{"compound": "VNi5Co4", "space_group": "P4/mmm", "method": "PET-OMat-S (machine-learned potential)", "lowest q = 0 optical phonon frequency ν_opt (minus sign if imaginary) [cm-1]": 86.94}
{"compound": "orthorhombic ordered Hf0.5Ti0.5N", "space_group": "No. 59", "system": "+1.5% (001) biaxial strain", "method": "PET-OMAD-S (machine-learned potential)", "average volume per atom [A^3/atom]": 10.6}
{"compound": "monoclinic NaH2PO3Te", "space_group": "No. 8", "method": "r²SCAN", "remark": "doubtful: it includes the strain energy of another functional's geometry", "enthalpy of formation [eV atom⁻¹]": -1.38}
{"compound": "hexagonal TaBiSe4", "space_group": "No. 187", "system": "-1.5% (0001) biaxial strain", "method": "WC", "calculated electronic band gap [eV]": 0.00}
{"compound": "monoclinic Nb7Zr", "space_group": "No. 10", "system": "-2.25% (100) biaxial strain", "method": "optB88-vdW", "density of states within about 0.2 eV of the Fermi energy [states/eV per atom]": 1.435}
{"compound": "ZrSi2O6", "space_group": "C222", "system": "+1% uniaxial strain along [100]", "method": "PET-OMAD-S (machine-learned potential)", "average volume per atom [A^3/atom]": 17.2}
{"compound": "orthorhombic ordered W0.5Mo0.5O3", "space_group": "No. 51", "system": "-2% (100) biaxial strain", "method": "GGA-PBE", "strain energy [meV/atom]": 14.51, "mean in-plane stress (negative in compression) [GPa]": -8.143}
{"compound": "Ni3Al5", "space_group": "P4/mmm", "system": "+2% biaxial strain in the (001) plane", "method": "DFT-LDA", "remark": "doubtful: the k-mesh, or the interpolation on it, may be too coarse", "density of states within about 0.2 eV of the Fermi energy [states/eV per atom]": 0.292}
{"compound": "ice VIII (water)", "space_group": "No. 141", "system": "strained +1.8% in shear between [110] and [001]", "method": "PBE+D3(BJ)", "directionally averaged hole effective mass (harmonic mean) [m₀]": 3.528, "strain energy [meV/atom]": 0.095, "shear stress [GPa]": 0.257}
{"compound": "cubic RbO4Cl", "space_group": "No. 216", "method": "mBJ", "remark": "doubtful", "directionally averaged hole effective mass (harmonic mean) [m₀]": 5.854}
{"compound": "orthorhombic perovskite magnesium metagermanate", "system": "-3% uniaxial deformation along [001]", "method": "HSE06@PBE", "calculated electronic band gap [eV]": 4.86, "experiment": "unstrained MgGeO3 (Pbca): optical gap 5.68 eV (polycrystal, 295 K, diffuse reflectance)"}
{"compound": "GeGa2Te4", "space_group": "I-4m2", "system": "on the lattice of GeSb2Te4", "method": "GGA-PBEsol", "density of states within about 0.2 eV of the Fermi energy [states/eV per atom]": 0.653}
{"compound": "rhombohedral Zr2Si3C5", "space_group": "No. 160", "method": "MACE-MPA-0 (machine-learned potential)", "lowest q = 0 optical phonon frequency ν_opt (minus sign if imaginary) [cm-1]": -52.15}
{"compound": "orthorhombic Cr3TiN2", "space_group": "No. 44", "method": "LAK", "density of states within about 0.2 eV of the Fermi energy [states/eV per atom]": 0.578}
{"compound": "hexagonal Na2Se (sodium selenide)", "space_group": "No. 194", "system": "under 0.5 GPa pressure", "method": "GGA-PBE", "lowest q = 0 optical phonon frequency ν_opt (minus sign if imaginary) [cm-1]": -42.25}
{"compound": "TiN (titanium mononitride)", "system": "+1.5% uniaxial deformation along [001]", "method": "MEAM (force field)", "lowest q = 0 optical phonon frequency ν_opt (minus sign if imaginary) [cm-1]": 422.9}